DFT results

Within r2SCAN0, LiFeSn2O6 in #146 (remark: not the ground state) is found to have a computed band gap of 5.1 eV.
Within r²SCAN, ZrMoSi6 in #123 is found to have a density of 5.038 g/cm³, a mean distance to the nearest neighbour of 2.653 Å, a lattice constant a of 3.752 Å, a lattice constant c of 8.326 Å and a mean distance from the Si site to its 12 nearest neighbours of 2.754 Å.
Within HSE06+D3, LaFBr2 in #194 (fixed LaFI2 cell) is found to have a computed band gap of 5.4 eV.
TaVIr6Al4 in #139 was studied in HSE, where its density of states within about 0.4 eV of the Fermi level equals 0.252 states/eV per atom.
Within GGA-PBEsol, Pd6AgAu3Sn2 in #8 is found to have a lowest optical phonon at the zone centre (negative if imaginary) of 51.77 cm⁻¹.
B2AsSb in R3m (+3% uniaxial strain along [1-100]) was studied in PET-MAD-S 1.6 (machine-learned potential), where its energy relative to the unstrained cell equals 9.299 meV/atom and its uniaxial stress, positive in tension equals 6.402 GPa.
Within r²SCAN, strontium digermanide (SrGe2) in #166 is found to have a volume of 27 Å³/atom. As measured, SrGe2 (P-3m1) has a volume of 25.11 Å³/atom (diffraction).
Within evGW@r2SCAN, Ca2Cd3Se4Te in #8 is found to have a computed band gap of 1.6 eV.
BaPdSnSi2 in #107 was studied in WC+SOC, where its density of states within about 0.2 eV of the Fermi level equals 0.361 states/eV per atom.
3R-niobium(IV) selenide in #160 (-1.5% strain applied along the [11-20] axis) was studied in r2SCAN+D3(BJ) (remark: without LO-TO splitting), where its top optical phonon equals 287 cm-1.
PtGe3S4Se2Te2 in #1 was studied in BEEF-vdW, where its computed band gap equals 0.2 eV.
Sc4NS3 in Cmmm was studied in optB88-vdW, where its density of states within about 0.2 eV of the Fermi level equals 0.389 states/eV per atom.
Mg3ZnO4 in Cmmm (-2% biaxial strain in the (001) plane) was studied in GGA-PBEsol, where its volume equals 9 Å³/atom.
Within WC, ordered Cd0.75Zn0.25Te in #25 is found to have a volume of 32 Å³/atom.
CuAl2BiSe2 in #119 was studied in PET-OMAD-S (machine-learned potential) (remark: without LO-TO splitting), where its top optical phonon equals 342 cm-1.
Within SevenNet-l3i5 (machine-learned potential), YLaNi4Ga2 in P-6m2 (remark: without LO-TO splitting) is found to have a top optical phonon of 230 cm-1.